Simulation summary

monoclinic zinc tungstate(010) by r2SCAN meta-GGA => ionization energy 7.46 eV
Sr$_2$CaMoO$_6$ in I4/m, No. 87 by HSE06 hybrid DFT => calculated least direct gap 3.76 eV; vs expt.: Sr2CaMoO6 (P21/c): band gap = 2.7 eV (powder, diffuse reflectance)
Cu6CoO8Cl in Fm-3m by r2SCAN, with a whole hole => cross-section at the first peak of the O K edge with a whole hole 0.686 Mb
TiSnO4 in P-421m by HSE06 hybrid DFT => calculated band gap 3.49 eV
Tl$_2$Cu$_2$ZrTe$_4$ in C222, No. 21 by r2SCAN+rVV10 => magnetic moment 0.00 μB per atom
calcite-type chromium borate by r2SCAN+U => calculated band gap 2.71 eV
TiW$_7$ in Im-3m, No. 229 by r2SCAN, from the Fermi surface => mean plasma frequency 5.82 eV
ScHf$_3$N in Pmn2$_1$, No. 31 by Ziman's formula (on r2SCAN's electron-phonon coupling, with PBEsol's spin-orbit correction) => rise of the phonon-limited resistivity with temperature at 300 K in r2SCAN, with any correction for spin-orbit coupling 0.374 % per K
GdPt$_2$Si$_2$ in P4/nmm, No. 129 by r2SCAN+rVV10 => density 11.68 g/cm³, energy above competing phases -71 meV/atom, cohesive energy 6.39 eV/atom, states at Fermi level 0.44 per eV per atom
Sr2Au3Bi in Fmmm by r2SCAN meta-GGA => mean ε2 of the transitions between bands from 800 to 2500 nm 22.0, mean absorption of a small sphere in water from 700 to 1350 nm 4.6 μm² per μm³, mean absorption of a small sphere in water from 400 to 700 nm 20.5 μm² per μm³
lithium yttrium molybdate(10-1) in P-1, No. 2 by r2SCAN meta-GGA => surface energy 0.49 J/m²
indium monoselenide in I4/mmm, No. 139 by r2SCANh => calculated least direct gap 1.56 eV, density 6.47 g/cm³, energy above competing phases 87 meV/atom; vs expt.: InSe (layered): smallest direct gap = 1.42 eV (optical); InSe (phase not stated): density = 5.55 g/cm³
NbMoS4 in R3m by rev-vdW-DF2 => density 4.77 g/cm³, energy above competing phases 15 meV/atom, states at Fermi level 0.43 per eV per atom
ordered ZnTe$_{0.5}$S$_{0.5}$ in I-42d, No. 122 by HSE06 hybrid DFT => calculated band gap 2.42 eV; vs expt.: ZnTe0.5S0.5 (alloy): band gap = 2.36 eV
SrCaPb in Pnma, No. 62 by G₀W₀@r2SCAN, with spin-orbit coupling where it matters, averaged at 300 K, over all directions => mean hole mass by G0W0 0.349 mₑ
cadmium orthosilicate in R-3, No. 148 by r2SCAN meta-GGA => formation energy -2.01 eV per atom
zinc-blende CdTe in F-43m, carriers: holes, per-atom: 0.05 by r2SCAN meta-GGA => superconducting temperature with 0.05 holes per atom in r2SCAN 0.0 K, superconducting temperature by anisotropic theory with 0.05 holes per atom in r2SCAN 0.0 K, electron-phonon coupling λ with 0.05 holes per atom in r2SCAN 0.159, logarithmic mean energy of the phonons that couple with 0.05 holes per atom in r2SCAN 5.9 meV
LiNb$_8$O$_{10}$ in I4$_1$/amd, No. 141 by r2SCAN meta-GGA => bulk modulus 172 GPa
InTa$_2$Se$_4$ in Imm2, No. 44 by r2SCAN, intrinsic part, bands filled at 300 K => spin Hall conductivity in r2SCAN with the spin along its own flow 45 ħ/e S/cm, spin Hall conductivity in r2SCAN -49 ħ/e S/cm
Ca$_2$BiScO$_6$ in P2$_1$/c, No. 14 by AMSET without the carriers' screening of phonons (r2SCAN's bands fitted to HSE06's, with spin-orbit coupling) => share of polar phonons in the pure crystal's scattering of electrons at 900 K 98 %, ratio of the best axis's peak power factor with electrons at 900 K by AMSET to the worst axis's at that doping 1.2, peak power factor with electrons at 900 K by AMSET along the best axis 3.9 μW/(cm K²), conductivity with 10¹⁹ electrons per cm³ at 900 K by AMSET 4 S/cm, mobility with 10¹⁹ electrons per cm³ at 900 K by AMSET 3 cm²/(V s)
Ca2Zn2Si3 in Cmcm by r2SCAN meta-GGA => phonon-limited resistivity at 300 K 87.4 μΩ cm
AgAlTeS in I212121 by at 0 K, r2SCAN => largest clamped Pockels coefficient r 2.95 pm/V, largest clamped n³r over the permittivity along the field 5.27 pm/V, clamped n³r in the best direction 49.2 pm/V
SrIn$_5$ in P6/mmm, No. 191 by linear response in r2SCAN => electron-phonon coupling λ 1.22
Cd4TeS3 in I-42m, temperature: 300 by r2SCAN+rVV10 => lattice thermal conductivity along c at 300 K by the Boltzmann equation in r2SCAN 4.42 W/(m K)